Neutral Se on the Nb site in NbNi2Te2Se (#2) (supercell size: 36 atoms) was studied in r²SCAN+rVV10, where its density of states within about 0.4 eV of the Fermi energy equals 0.580 states/eV per atom.
Within HSE, Zn3SSe2 (#9) is found to have a computed band gap of 2.6 eV.
Within HSE, a (100) slab of HfZrSn2S8 (thickness ≈ 12 Å) is found to have a computed direct band gap of 1.319 eV.
Cu replacing Ni (next to 1 Ge, 3 Ni, 6 Ru and 4 Si) in Ru2Ni5Ge2Si2 (#156) (site fraction 1/15) was studied in r²SCAN, where its a equals 3.946 Å, its lattice parameter c equals 10.13 Å, its average nearest-neighbor distance at the 14-coordinate dopant site equals 2.647 Å and its volume change per atom equals 0.410 %.
Within r²SCAN, Sc4Cu3AgO8 (#44) is found to have a computed band gap of 2.5 eV.
Within r²SCAN, a neutral Cu-on-Ru antisite (site 1 of 3) in Ti4TaRu3Cu2 (Cm) (30-atom cell) is found to have a density of states within about 0.4 eV of the Fermi energy of 0.660 states/eV per atom.
Within r²SCAN+D4, an InGaNAs(110) slab (#26) (6.6 Å slab) is found to have an EA of 4.1 eV.
Within r²SCAN, Co replacing Ge (site 1 of 2) in Pt2Ge (#157) (site fraction 1/9) is found to have an a of 6.765 Å, a lattice parameter c of 3.508 Å, an average nearest-neighbor distance at the 9-coordinate dopant site of 2.604 Å and a volume change per atom of -0.327 %.
In experiments on BP (cubic, F-43m), the density is 2.97 g/cm³ (theoretical density). Within r²SCAN+rVV10, BP (#42) is found to have an a of 3.202 Å, a lattice parameter b of 7.528 Å, a lattice parameter c of 5.535 Å, a volumetric mass density of 2.080 g cm⁻³, a mean NN distance of 1.846 Å and an average distance d_avg from P to the 3 nearest atoms of 1.847 Å.
Cd replacing Mo in β-Mn-type Mo3Al2C (site fraction 1/12) was studied in GGA-PBEsol, where its density of states within about 0.4 eV of the Fermi energy equals 0.588 states/eV per atom.
Within HSE12s, a CoFe(110) slab (#221) (9.9 Å slab) is found to have a density of states within about 0.2 eV of the Fermi energy of 0.112 states/eV per atom, a spin polarisation in the vicinity of the Fermi level of 81.93 % and a maximum site-projected spin moment of 3.494 μ_B.
Cd4HgS4Se (#8) was studied in AM05 (remark: doubtful: it includes the strain energy of another functional's geometry), where its ΔH_f equals -0.5 eV per atom.
A neutral Pt vacancy defect (next to 10 Pt) in Pt8Ag (#139) (27-atom supercell, Pt-rich conditions) was studied in r²SCAN, where its formation enthalpy equals 1.4 eV.
NbW3Se4Te4 (#156) was studied in rVV10 (remark: doubtful), where its density of states within about 0.4 eV of the Fermi energy equals 0.290 states/eV per atom.
a BaLaTe2(10-10) slab (#166) (5.4 Å slab) was studied in HSE, where its density of states within about 0.2 eV of the Fermi energy equals 0.578 states/eV per atom.
Within GGA-PBEsol, ScHf3C2S2 (#156) is found to have a volume per atom of 15 A^3/atom.
Experimentally, undoped LaZnAsO (tetragonal ZrCuSiAs-type, P4/nmm) has a band gap of 1.5 eV (quoted from earlier work). Within SCAN+rVV10, Hg replacing Zn in ZrCuSiAs-type LaZnAsO (site fraction 1/8) is found to have a computed widest gap in the density of states around E_F of 0.632 eV and a computed highest occupied to lowest unoccupied eigenvalue gap of 0.632 eV.
Pd12AlCd3 (#229) was studied in r²SCAN, where its density of states within about 0.4 eV of the Fermi energy equals 0.822 states/eV per atom and its alloy formation enthalpy from the Pm-3m parent compounds Pd3Cd and Pd3Al equals 7.343 meV atom⁻¹.
Within GGA-PBEsol, the (11-20) surface of Hf6SnC (R-3) (12.7 Å film) is found to have a density of states within about 0.2 eV of the Fermi energy of 0.907 states/eV per atom.
Within r²SCAN, Li replacing Mg (next to 12 Mg) in Mg7Au (#225) (site fraction 1/56) (remark: doubtful) is found to have a density of states within about 0.4 eV of the Fermi energy of 0.448 states/eV per atom.
an AgCuIn2S4(100) slab (#121) (5.6 Å slab) was studied in PET-OMat-S (machine-learned potential), where its surface energy γ equals 0.4 J/m^2.
Within PBEsol+SOC, a (010) film of MgNi5 (about 11 Å thick, with Pt for the outermost Ni) is found to have a density of states within about 0.2 eV of the Fermi energy of 1.165 states/eV per atom, a maximum site-projected spin moment of 0.474 μ_B and a magnitude of the largest atomic orbital magnetic moment of 0.043 μ_B.
As replacing S (site 2 of 4) in HfTiS2Se2 (#156) (site fraction 1/12) was studied in rVV10, where its substitution energy E_sub equals 2.6 eV.
Within r²SCAN+rVV10, Ge2ZrSnS2Se6 (#1) (remark: doubtful: the cell and its end members may not have kept one structure) is found to have an alloy formation enthalpy from the Cm parent compounds GeSnSSe3 and GeZrSSe3 of 12.22 meV atom⁻¹.
Within r²SCAN, Sb replacing Sn (site 1 of 3) in Sn3Ge13 (#8) (site fraction 1/6) (remark: doubtful) is found to have a substitution energy E_sub of 0.2 eV.
A neutral As vacancy defect (site 3 of 4) in BeAs2 (#14) (48-atom supercell, As-rich conditions) was studied in SCAN+rVV10 (remark: doubtful: it includes the strain energy of another functional's geometry), where its formation enthalpy equals 2.9 eV.
RuIr3 (#123) was studied in r²SCAN+rVV10, where its density of states within about 0.4 eV of the Fermi energy equals 0.866 states/eV per atom.
Within LDA, a CrIr(11-20) slab (#187) (4.0 Å slab) (remark: doubtful: the result may owe much to the strain of another method's geometry) is found to have an electron work function of 4.7 eV.
InGeO3 (#162) was studied in GGA-PBEsol, where its computed direct band gap equals 1.564 eV.
Within MACE-MPA-0 (machine-learned potential), TaCuZn2 (#123) is found to have a bulk modulus K of 141 GPa.
Within LDA, Pt replacing Ti in alpha-TiAu (site fraction 1/16) is found to have a density of states within about 0.4 eV of the Fermi energy of 0.710 states/eV per atom.
Within r²SCAN+SOC, a La3Rh2In3(10-10) slab (#189) (19.8 Å slab) (remark: doubtful: it includes the strain energy of another functional's geometry) is found to have a surface energy γ of 1.0 J/m^2.